DFT results

[r2SCANh] YLuAl2O6 [P-3m1]: calculated minimum direct band gap = 5.362 eV
[PBE] tetragonal ordered Sn0.5Si0.5O2 [P-42_1m], +1.5% equibiaxial strain in (001), other strain components zero: mean nearest-neighbour (NN) spacing = 1.852 angstrom, minimum distance from Si to its nearest neighbors = 1.808 angstrom, maximum first-shell bond length around silicon = 1.953 angstrom
[PBEsol] tetragonal Mo1 Nb1 O5 [I4mm], pressurized to 5 GPa: length of lattice vector a = 5.197 angstrom, c-axis length = 9.061 angstrom, density ρ = 3.649 g/cc, mean nearest-neighbour (NN) spacing = 1.845 angstrom, ⟨dNN⟩ (Nb site, 5-fold coordination) = 1.905 angstrom
[LDA] hexagonal Cu2 Ga1 In1 O5 [P6_3/mmc] (remark: doubtful: it includes the strain energy of another functional's geometry): E_form = -1.3 eV/atom
[rVV10] hexagonal Nb1 Te4 W1 [P-6m2]: volume per atom = 27 Å³ per atom
[MACE-MPA-0 (machine-learned potential)] rhombohedral Al4 Ge1 [R-3m]: incompressibility = 48 GPa
[PBE] BaTiO3 [Amm2], +1.2% biaxial strain in the (100) plane (remark: without LO-TO splitting): highest Γ-point phonon frequency = 572 cm⁻¹ [experiment: unstrained BaTiO3 (Amm2): highest zone-centre phonon = 532 cm⁻¹ (Raman scattering)]
[PBE] La3Ni4Si4 [Immm], +0.5% biaxial strain in the (001) plane: DOS within ~0.4 eV of EF = 0.786 states/eV per atom
[PBEsol] rutile MgF2, in the FeF2 lattice: mean nearest-neighbour (NN) spacing = 2.003 angstrom, ⟨dNN⟩ (Mg site, 6-fold coordination) = 2.059 angstrom
[PBE] cubic C1 Ga1 Pr3 [Pm-3m]: DOS within ~0.2 eV of EF = 3.915 states/eV per atom, spin polarisation of the electronic states near the Fermi level = 83.55 %, largest local magnetic moment (spin contribution) = 1.853 μB
[PBE] tetragonal ordered InSb0.6As0.4 [I-4m2]: density ρ = 5.368 g/cc, mean nearest-neighbour (NN) spacing = 2.774 angstrom, length of lattice vector a = 4.584 angstrom, c-axis length = 32.07 angstrom, ⟨dNN⟩ (Sb site, 4-fold coordination) = 2.846 angstrom
[LDA] ordered In0.5Ga0.5Te, freestanding sheet (remark: without LO-TO splitting): highest Γ-point phonon frequency = 254 cm⁻¹
[HSE06@PBE] Ba1 O4 Sn3, freestanding sheet, in the PbSn3O4 lattice: calculated minimum direct band gap = 2.493 eV
[PBE] tetragonal Fe1 Mn1 Pt6 [P4/mmm], in the MnFeNi6 lattice (remark: doubtful): DOS within ~0.2 eV of EF = 0.981 states/eV per atom, spin polarisation of the electronic states near the Fermi level = -6.30 %, largest local magnetic moment (spin contribution) = 3.121 μB
[PBEsol] monoclinic ordered In0.5Al0.5Sb [Cm], +1.5% equibiaxial strain in (010), other strain components zero: total energy per atom referenced to zero strain = 4.933 meV atom⁻¹, average in-plane stress (tensile positive) = 1.613 GPa
[PBEsol] TaNb2P3 [Cm], Cm order with 42% unlike pairs: DOS within ~0.4 eV of EF = 0.224 states/eV per atom, E − E(Cm order, 25% unlike pairs) = -0.357 meV atom⁻¹